rev-vdW-DF2 run on A15 trivanadium silicide (Pm-3n, No. 223) finished: ΔH_f = -0.4 eV/atom [experimental value: formation enthalpy = -186 kJ/mol, or -0.481 eV per atom]
GGA-PBEsol run on polar orthorhombic Hf0.5Zr0.5O2 (space group Pca2_1) with 12.5% of the cations replaced by Al and 6.25% of the anions replaced by F, zero stress, one Hf14Zr14Al4O60F4 special quasirandom structure (SQS) (remark: not checked against measurements; a more distorted form of the stress-free polar phase is lower; uncertain, as one strain is very soft) finished: B_VRH = 179 GPa, Hill shear modulus, G_H = 83 GPa
LAK run on oxygen vacancy in an Mo(110)/m-HfO2(010)/Mo(110) electrode stack, 4-fold Hf-coordinated site in m-HfO2, 4.0 Å from the electrode's outermost plane at interface 1, 9.4×10¹³ cm⁻² (remark: one site in one model) finished: number of electrons donated to the metal gate by the defect, Bader partitioning = 0.00
harmonic transition-state theory on rev-vdW-DF2 run on fragmentation of adsorbed SiCl3N(CH3)2 into N(CH3)2 and SiCl3 adspecies on Si-terminated Mo5Si3(110) (remark: this method missed its lab check on barriers; only an estimate, as no saddle converged; further bonds break past the saddle) finished: 200 °C forward rate constant, log10(k/s⁻¹) = 5.5, 300 °C forward rate constant, log10(k/s⁻¹) = 6.5, 400 °C forward rate constant, log10(k/s⁻¹) = 7.2, common logarithm of the rate constant of the back reaction in s⁻¹ per site, at 300 °C and unit coverages = -4.2, log10 of the reaction probability per incident gas molecule at 300 °C = -6.3
r2SCAN+rVV10 run on Ge(100)-(2×1), with one OH and one H on each dimer, and every OH on the same side of the row, reaction O-H* + MoO2Cl2 → O-MoO2Cl* + HCl (first ligand exchange), 1.28 nm² cell (remark: not checked against measurements) finished: precursor-state adsorption energy before reaction (negative = bound) = -1.18 eV, overall reaction energy, from separated reactants to separated products = -0.41 eV, reaction energy ΔE, separated reactants → adsorbed products (before desorption) = -0.66 eV, desorption energy of the gaseous product = 0.24 eV
HSE06 on r2SCAN geometries run on amorphous Ga-Zn oxide (Ga:Zn = 2:1), Ga atom (bonded to 4 O; 3.65 Å from the defect) at an O vacancy holding one H (charge +1; as H on metal; the missing O was bonded to 2 Ga and 2 Zn; nearest metals Ga at 1.8 Å, Zn at 2.1 Å, Ga at 2.4 Å, Zn at 2.6 Å and Ga at 3.4 Å) (remark: such values missed their lab check; a learned potential made the glass) finished: ⁷¹Ga NMR quadrupolar coupling parameter C_Q = 18.1 MHz
r2SCAN ΔSCF on r2SCAN+rVV10 geometries run on dried amorphous SiO2 substrate with exposed, strained silicon sites and 1.4 × 10¹⁴ free OH groups per cm², F atom (in F5W; bonded to W; one of 5 alike) of reacted WF6 (split into F5W (on O) and F (on Si)), surface coverage 0.69 nm⁻² (remark: not checked against measurements; one small patch, and a learned potential made the glass; the surface is metastable, as it has a lower form; other products may be lower) finished: initial-state F 1s chemical shift referenced to W-bonded F in the free WF6 molecule = -0.47 eV
LDA on r2SCAN+rVV10 geometries run on t-ZrO2 (101) slab in vacuum (P42/nmc, 5 cation layers), Miller indices referred to a 3.6 × 3.6 × 5.2 Å cell, 4 HF adsorbed per 45 Å² surface cell on each side (remark: not checked against measurements; sensitive to the arrangement of H) finished: absolute value of the vacuum-level discontinuity across the film = 0.01 eV
rev-vdW-DF2 run on CH2OH on Ir(111) (remark: this method missed its lab check) finished: formation energy referenced to gas-phase CH4, H2O and H2 = 0.74 eV
r2SCAN+rVV10 run on amorphous HfO2 with 6.7 OH per nm², surface Hf atom (bonded to 6 O, and to O of the adsorbate; 3.1 Å below the adsorbate-free surface's top heavy atom) beside intact adsorbed MoO2Cl2, coverage 0.84 per nm² (remark: one small patch, and a learned potential made the glass) finished: minimum bond distance r_min(Hf–O) = 2.05 Å, longest Hf–O bond = 2.22 Å, Hf–O(ads) bond length = 2.21 Å
ωB97X-D3(BJ) run on gaseous CH2OH, name: hydroxymethyl radical finished: distance between bonded carbon and hydrogen atoms = 1.085 Å, internuclear separation R(C–O) = 1.363 Å, distance between bonded oxygen and hydrogen atoms = 0.962 Å
r²SCAN run on amorphous phase of In-Ga-Zn-O with 2:1:1 cation stoichiometry, In atom (bonded to 5 O; 3.83 Å from the defect) at an O vacancy (charge +2; the missing O was bonded to 2 In and 1 Ga; nearest metals In at 2.2 Å, Ga at 2.7 Å, Zn at 2.7 Å, In at 2.7 Å and Zn at 3.0 Å) (remark: not checked against measurements; a learned potential made the glass; without the cell's charged background, about 0.2 eV higher per unit of positive charge; with the core hole its sign may differ) finished: initial-state In 1s core-level binding energy shift relative to the In average in the defect-free film = 0.15 eV, In 1s binding energy shift in the initial-state approximation, relative to the same atom without the defect = 0.05 eV